Calculated properties

r²SCAN gives ordered Cd0.5Zn0.5S (Cm, #8) a cell length a of 13.17 Å, a length of lattice vector b of 3.954 Å, a unit cell dimension c of 6.944 Å, a calculated density of 4.508 g/cm3, a ⟨d_NN⟩ of 2.386 Å and a lattice angle β of the conventional cell of 99.61 deg.

r²SCAN gives Ag2HgSnS2Se2 (Fmm2) (+2.4% biaxial strain in the (001) plane, other dimensions held) (remark: without LO-TO splitting) a maximum zone-center phonon frequency (no LO-TO splitting) of 297 cm^-1.

PET-MAD-S 1.6 (machine-learned potential) gives MgSiO3 post-perovskite an atomic volume of 8.1 A^3/atom. As measured, MgSiO3 (Pbca) has a volume of 10.39 Å³/atom (diffraction).

GAM gives zinc-blende ZnSe (+3% [111] uniaxial strain) a strain energy per atom of 5.246 meV atom⁻¹ and a tension-positive uniaxial stress of 2.349 GPa.

MACE-MPA-0 (machine-learned potential) predicts that Y3SiC (Pm-3m) (on the lattice of Sc3SiC) (remark: without LO-TO splitting) has a maximum zone-center phonon frequency (no LO-TO splitting) of 543 cm^-1.

MACE-MPA-0 (machine-learned potential) predicts that PbSe2O6 (P21/c, #14) has an atomic volume of 17.1 A^3/atom.

r²SCAN gives ordered Ga0.125Al0.875As (P3m1, #156) a lowest optical phonon frequency at Γ (imaginary shown as negative) of 35.07 cm^-1, an average κ_L at 300 K of 50.99 W/m-K, a basal-plane (⊥ c) lattice thermal conductivity at T = 300 K of 59.07 W/m-K, a c-axis lattice thermal conductivity at 300 K of 34.83 W/m-K and a mean phonon thermal conductivity κ_ph at 300 K, excluding phonon-isotope scattering of 51.29 W/m-K.

DSH predicts that KNaAsH (P3m1, #156) has a calculated lowest direct band-gap energy E_dir of 2.315 eV.